DFT results

1. MgAl2O4 (space group P4122): r2SCAN volume 9 Å³ per atom [observed: MgAl2O4 (Fd-3m): volume = 9.42 Å³/atom (diffraction)]
2. CrNi16Si7O32 (space group Cm, #8): r2SCAN+U volume 10 Å³ per atom
3. Al9Ga7SiAs15 (space group R3m, #160): r2SCAN volume 23 Å³ per atom
4. Li2Mg3BeIn2Te8 (space group C2): r2SCAN+rVV10 volume 31 Å³ per atom